Computed values

ordered Ga0.5Al0.5P (#160), +1.2% shear, axes [0001] and [1-100] | PBE (remark: doubtful: the cell may not be fully relaxed) | me*: 0.27 m0
B2 RuAl | LDA | crystallographic density Dx: 8.232 g/cm^3 | mean distance to the closest neighbouring atom: 2.560 Å | lattice parameter a: 2.956 Å | minimum distance from Ru to any other atom: 2.560 Å; vs experiment: density = 7.87 g/cm³ (CsCl type (B2), theoretical density), a = 2.992 Å (diffraction)
Bi2Co4O9 (#55) | r²SCAN | maximum spin magnetic moment on a single atom: 0.420 μ_B
PbSi7C8 (P3m1), at 20 GPa | GFN1-xTB (tight binding) (remark: without LO-TO splitting) | highest Γ-point phonon frequency: 995 cm⁻¹
Li6CuGa (#187) | r²SCAN (remark: doubtful) | mean distance to the closest neighbouring atom: 2.700 Å | lattice parameter a: 5.593 Å | unit cell dimension c: 4.584 Å | average nearest-neighbor distance at the 12-coordinate Ga site: 2.781 Å
ScGaB2N4 (#111), +1.6% uniaxial strain parallel to [110] | PBE | calculated minimum direct band gap: 2.619 eV
NaYBiI (#123) | MACE-MPA-0 (machine-learned potential) | B0: 36 GPa
Ti3AlC2 MAX phase, +1.5% isotropic strain within the (0001) plane | vdW-DF-cx | calculated bandgap: 0.0 eV; vs experiment: unstrained Ti3AlC2 (MAX phase, P63/mmc): band gap = 0 eV (a metal, no gap)
As2Te2ClI (#156) | PBE+D3(BJ) | crystallographic density Dx: 5.501 g/cm^3 | mean distance to the closest neighbouring atom: 2.823 Å | lattice parameter a: 3.952 Å | unit cell dimension c: 12.66 Å | average nearest-neighbor distance at the 6-coordinate As site: 2.844 Å
BaBrI (#216), fixed BaClI cell | HSE06@PBE | calculated bandgap: 5.1 eV; vs experiment: unstrained BaBrI (Pnma): band gap = 5.58 eV (measured exciton peak)
Co3Pt2Ni3 (#6) | SevenNet-0 (machine-learned potential) | polycrystalline shear modulus in the Voigt-Reuss-Hill approximation: 79.81 GPa | E_Hill: 217.4 GPa
TiV2NbO8 (#65), -1.5% uniaxial strain parallel to [100] | SCAN | total magnetic moment per atom: 0.2 μ_B/atom
MgSn3Zn2O6 (#99) | r²SCAN | average DOS within approximately ±0.4 eV of the Fermi level: 0.126 states/eV per atom
SnMgSTe (#160), ε_biax = -1.5% in the (0001) plane, all other strains zero | rev-vdW-DF2 | energy difference ΔE with respect to the unstrained lattice: 4.347 meV/atom | avg. in-plane stress (+ = tension): -1.835 GPa
Sr2HfRuO6 (#127) | PBE (remark: doubtful: it includes the strain energy of another functional's geometry) | ΔE vs. I4/m order: 17.44 meV/atom
ZrTaWN3 (P3m1), at 20 GPa | r²SCAN | volume change: -5.337 %